Computed values

1. MoGeSi (No. 107): r2SCAN+rVV10 formation energy from the elements -0.29 eV/atom
2. Tl5Te3 (No. 140): r2SCAN+rVV10 formation energy from the elements -0.34 eV/atom; vs lab value: formation enthalpy -220 kJ/mol (experimental value quoted from earlier work)